First-principles data

| Compound | Symmetry | Theory | V/N [Å³/atom] | measured |
|---|---|---|---|---|
| K$_{2}$CuBr$_{3}$ | Pnma | r2SCAN+rVV10 | 28.9 | - |
| ZnMn(CO$_{3}$)$_{2}$ | R-3 | r2SCAN+U | 9.8 | - |
| marcasite-type cobalt diarsenide | - | r²SCAN | 15.3 | CoAs2 (P21/c): volume 15.42 Å³/atom (diffraction) |
| MgCd$_{2}$O$_{3}$ | Cmc2$_{1}$ | r²SCAN | 14.6 | - |
| Sr$_{2}$Ru$_{2}$O$_{7}$ | Fd-3m | r²SCAN | 12.9 | - |
| InGaSnO$_{5}$ | P2/m | r²SCAN | 12.8 | - |
| Li2S2O7 | Pnma | r²SCAN | 11.9 | - |
| niobium tetrabromide | C2/m | r2SCAN+rVV10 | 28.7 | volume 28.93 Å³/atom (298 K, diffraction) |